Within r2SCAN, Cl_Te (site 1 of 2) in monoclinic Y₆GeTe₃Se₂ [C2/m] (sublattice concentration 1/9) is found to have a length of lattice vector a of 7.257 angstrom, a cell length b of 12.55 angstrom, a c lattice constant of 7.454 angstrom, an average nearest-neighbor distance at the 6-coordinate dopant site of 3.171 angstrom and a per-atom volume change ΔV/V0 of -0.817 %.

Within r2SCAN, Co_Rh (next to 8 Al and 6 Rh) in orthorhombic Al₃CuRh₄ [Pmmm] (sublattice concentration 1/16) is found to have a length of lattice vector a of 2.964 angstrom, a cell length b of 4.179 angstrom, a c lattice constant of 8.362 angstrom, an average nearest-neighbor distance at the 14-coordinate dopant site of 2.710 angstrom and a per-atom volume change ΔV/V0 of -0.782 %.

Within r2SCAN, In_Au (next to 6 Al and 4 Au) in orthorhombic Al₂Au₃ [Pnma] (sublattice concentration 1/24) is found to have a length of lattice vector a of 12.33 angstrom, a cell length b of 3.609 angstrom, a c lattice constant of 8.049 angstrom, an average nearest-neighbor distance at the 10-coordinate dopant site of 2.901 angstrom and a per-atom volume change ΔV/V0 of 1.262 %.

Zn_Mn in orthorhombic Cu₄Au₃Mn [Pmma] (sublattice concentration 1/4) was studied in r2SCAN, where its length of lattice vector a equals 8.855 angstrom, its cell length b equals 5.597 angstrom, its c lattice constant equals 4.591 angstrom, its average nearest-neighbor distance at the 12-coordinate dopant site equals 2.699 angstrom and its per-atom volume change ΔV/V0 equals -0.283 %.

Within r2SCAN, Cr_Mo in orthorhombic MoNbTa₆ [Cmmm] (sublattice concentration 1/4) is found to have a length of lattice vector a of 6.593 angstrom, a cell length b of 9.278 angstrom, a c lattice constant of 4.603 angstrom, an average nearest-neighbor distance at the 8-coordinate dopant site of 2.786 angstrom and a per-atom volume change ΔV/V0 of -0.646 %.

Pd_Ge in tetragonal Hf₃Ge₂ [P4/mbm] (sublattice concentration 1/12) was studied in r2SCAN, where its length of lattice vector a equals 7.133 angstrom, its c lattice constant equals 3.700 angstrom, its average nearest-neighbor distance at the 9-coordinate dopant site equals 2.798 angstrom and its per-atom volume change ΔV/V0 equals 0.442 %.

Within r2SCAN, orthorhombic Al₄Ag₂MoNb [Pmm2] is found to have a length of lattice vector a of 3.861 angstrom, a cell length b of 3.942 angstrom and a c lattice constant of 8.482 angstrom.

Within r2SCAN, Pb4SnSeTe4 [I4mm] is found to have a length of lattice vector a of 4.557 angstrom and a c lattice constant of 32.42 angstrom.

Mo_Ge in Heusler Co₂MnGe (sublattice concentration 1/8) was studied in PBEsol, where its length of lattice vector a equals 5.679 angstrom, its average nearest-neighbor distance at the 8-coordinate dopant site equals 2.459 angstrom and its per-atom volume change ΔV/V0 equals 1.388 %.

Al substituting for Sn (next to 3 Si and 1 Sn) in Sn3Ge2Si7 [Cm] (11.1% Al) was studied in r2SCAN, where its length of lattice vector a equals 13.44 angstrom, its cell length b equals 3.981 angstrom, its c lattice constant equals 11.62 angstrom, its average nearest-neighbor distance at the 4-coordinate dopant site equals 2.508 angstrom and its per-atom volume change ΔV/V0 equals -1.170 %.

rhombohedral ZnNiIrBa [R3m] was studied in r2SCAN, where its length of lattice vector a equals 4.280 angstrom, its c lattice constant equals 16.52 angstrom, its theoretical density equals 8.625 g/cm3, its nearest-neighbor distance averaged over all atoms equals 2.628 angstrom and its shortest interatomic contact equals 2.481 angstrom.

Within PBEsol, In_Ga in tetragonal GaRu [P4/mmm] (25% In doping, -1.5% biaxial strain in the (001) plane) is found to have a length of lattice vector a of 2.946 angstrom, a c lattice constant of 3.165 angstrom, an average nearest-neighbor distance at the 8-coordinate dopant site of 2.616 angstrom and a per-atom volume change ΔV/V0 of 4.204 %.

Ga_Sn in monoclinic SnCdCu₂S₂Se₂ [C2] (sublattice concentration 1/4) was studied in r2SCAN, where its length of lattice vector a equals 12.48 angstrom, its cell length b equals 5.666 angstrom, its c lattice constant equals 5.679 angstrom, its average nearest-neighbor distance at the 4-coordinate dopant site equals 2.365 angstrom and its per-atom volume change ΔV/V0 equals -1.670 %.

Rh substituting for Hf in HfSiO4 [I41/amd] (1 in 8) was studied in HSE06, where its length of lattice vector a equals 6.550 angstrom, its c lattice constant equals 6.016 angstrom and its per-atom volume change ΔV/V0 equals -0.311 %.

Within r2SCAN, Mg substituting for Ti (site 1 of 3) in Ti5Rh4Pd [P4/mmm] (1 in 20) is found to have a length of lattice vector a of 2.955 angstrom, a c lattice constant of 17.06 angstrom, an average nearest-neighbor distance at the 12-coordinate dopant site of 2.798 angstrom and a per-atom volume change ΔV/V0 of -0.026 %.

Within r2SCAN, Ag_Cu (next to 6 Co, 2 Cu and 4 Pt) in orthorhombic Cu₃Pt₂Co₃ [Pmmm] (sublattice concentration 1/12) is found to have a length of lattice vector a of 3.750 angstrom, a cell length b of 3.798 angstrom, a c lattice constant of 7.171 angstrom, an average nearest-neighbor distance at the 12-coordinate dopant site of 2.680 angstrom and a per-atom volume change ΔV/V0 of 1.547 %.

Within r2SCAN, Sb_Mo in Chevrel-phase Mo₃S₄ (sublattice concentration 1/12) is found to have a length of lattice vector a of 9.405 angstrom, a c lattice constant of 10.91 angstrom, an average nearest-neighbor distance at the 10-coordinate dopant site of 2.876 angstrom and a per-atom volume change ΔV/V0 of 3.500 %.

Pb_In in Ni3Sn-type InTi₃ (sublattice concentration 1/6) was studied in r2SCAN, where its length of lattice vector a equals 5.911 angstrom, its c lattice constant equals 4.772 angstrom, its average nearest-neighbor distance at the 12-coordinate dopant site equals 2.967 angstrom and its per-atom volume change ΔV/V0 equals 0.412 %.

Within r2SCAN, Hg_Zn (site 1 of 4) in orthorhombic Zn₇BeTe₈ [Amm2] (sublattice concentration 1/14) is found to have a length of lattice vector a of 8.609 angstrom, a cell length b of 8.608 angstrom, a c lattice constant of 12.16 angstrom, an average nearest-neighbor distance at the 4-coordinate dopant site of 2.792 angstrom and a per-atom volume change ΔV/V0 of 1.406 %.

Mg_Cu in monoclinic Hf₂CuNaSe₅ [P2₁/m] (sublattice concentration 1/4) was studied in r2SCAN, where its length of lattice vector a equals 3.807 angstrom, its cell length b equals 16.38 angstrom, its c lattice constant equals 7.166 angstrom, its average nearest-neighbor distance at the 4-coordinate dopant site equals 2.483 angstrom and its per-atom volume change ΔV/V0 equals 0.961 %.

orthorhombic LiRbO [Pnma] was studied in HSE06, where its length of lattice vector a equals 6.526 angstrom, its cell length b equals 3.497 angstrom and its c lattice constant equals 8.950 angstrom. When LiRbO (Pnma) is measured, a = 6.568, b = 3.518, c = 8.888 Å (diffraction, on the paper's own axes).

Within r2SCAN, Ge_Sn in tetragonal SnPd₅Se [P4/mmm] (sublattice concentration 1/4) is found to have a length of lattice vector a of 4.099 angstrom, a c lattice constant of 6.894 angstrom, an average nearest-neighbor distance at the 12-coordinate dopant site of 2.787 angstrom and a per-atom volume change ΔV/V0 of -0.846 %.

As_Te (3-fold site) in orthorhombic AgYBaTe₃ [Cmcm] (sublattice concentration 1/18) was studied in r2SCAN, where its length of lattice vector a equals 4.497 angstrom, its cell length b equals 15.10 angstrom, its c lattice constant equals 11.50 angstrom, its average nearest-neighbor distance at the 3-coordinate dopant site equals 2.777 angstrom and its per-atom volume change ΔV/V0 equals -0.961 %.

Cu_Rh in tetragonal PdRh₂ [I4/mmm] (sublattice concentration 1/18) was studied in r2SCAN, where its length of lattice vector a equals 2.709 angstrom, its c lattice constant equals 11.51 angstrom, its average nearest-neighbor distance at the 12-coordinate dopant site equals 2.678 angstrom and its per-atom volume change ΔV/V0 equals -0.424 %.